Calculated properties

Task: estimate the SevenNet-0 (machine-learned potential) result for InNb6Ta [No. 200].
Answer: mean atomic volume 19.2 Å³ per atom

Q: What does rigid-ion Morse (force field) give for O3Sr2Zn [No. 62]?
A: The mean atomic volume is 14.7 Å³ per atom.

Task: estimate the r2SCAN+SOC result for AgIn5La [No. 123].
Answer: mean atomic volume 25.8 Å³ per atom

Q: What does DFT (PBEsol) give for BBrCd2ClKO3 [No. 146]?
A: The mean atomic volume is 24.9 Å³ per atom.

Q: What does DFT (r2SCAN) give for AgBaSb [No. 187]?
A: The mean atomic volume is 32.1 Å³ per atom.
When AgBaSb (P63/mmc) is measured, the volume is 30.99 Å³/atom (diffraction).

Q: What does DFT (r2SCAN) give for SrLa2AlN [P4/mmm]?
A: The mean atomic volume is 27.2 Å³ per atom.

Q: What does PET-MAD-S 1.6 (machine-learned potential) give for rock salt HfN [No. 225] (+1.2% uniaxial strain along [111])?
A: The mean atomic volume is 11.7 Å³ per atom.
Measurements on unstrained HfN (Fm-3m) find a volume of 11.53 Å³/atom (diffraction).

Q: What does r2SCAN+SOC give for K2PtSSe [No. 15]?
A: The mean atomic volume is 25.7 Å³ per atom.

Q: What does HISS+SOC give for AgHg2InSe4 [No. 8]?
A: The mean atomic volume is 28.2 Å³ per atom.

Q: What does r2SCAN+SOC give for AgAl2CuTi2 [No. 187]?
A: The mean atomic volume is 15.5 Å³ per atom.

Task: estimate the PET-OMat-S (machine-learned potential) result for AgAl2NiRu [No. 107] (+2.25% biaxial strain in the (001) plane).
Answer: mean atomic volume 14.2 Å³ per atom

Task: estimate the DFT (PBEsol) result for BaMnOS [No. 11].
Answer: mean atomic volume 19.0 Å³ per atom

Task: estimate the DFT (PBEsol) result for Ga2AlN2P [Imm2] (+1.6% biaxial strain in the (001) plane).
Answer: mean atomic volume 13.9 Å³ per atom

Task: estimate the HISS+SOC result for Ag2HgS2Se2Si [No. 42].
Answer: mean atomic volume 23.9 Å³ per atom

Task: estimate the DFT (PBEsol) result for ordered Sc0.5Al0.5N [No. 166] (at 16 GPa).
Answer: mean atomic volume 9.2 Å³ per atom

Task: estimate the DFT (PBEsol) result for Al2Ru [No. 70] (-1% biaxial strain in the (100) plane).
Answer: mean atomic volume 13.5 Å³ per atom

Q: What does DFT (LDA) give for Te2Se [R3m] (at 1.5 GPa)?
A: The mean atomic volume is 27.7 Å³ per atom.

Task: estimate the r2SCAN+D3(BJ) result for SrCaS2 [P4/mmm] (+3% biaxial strain in the (001) plane).
Answer: mean atomic volume 26.4 Å³ per atom

Q: What does DFT (LDA) give for In2GaAsBi2 [Imm2]?
A: The mean atomic volume is 31.5 Å³ per atom.

Task: estimate the r2SCAN+SOC result for C3Si2Ta [No. 186].
Answer: mean atomic volume 11.6 Å³ per atom

Q: What does hybrid DFT (HSE06) give for OS8W3 [No. 65] (at 6 GPa)?
A: The mean atomic volume is 24.4 Å³ per atom.

Task: estimate the SOGGA result for InHgBi2P2 [Pm].
Answer: mean atomic volume 24.1 Å³ per atom

Task: estimate the DFT (r2SCAN) result for CdNi6Ta [No. 123].
Answer: mean atomic volume 12.2 Å³ per atom

Q: What does DFT (PBEsol) give for Cs2HgPo2 [No. 2]?
A: The mean atomic volume is 51.4 Å³ per atom.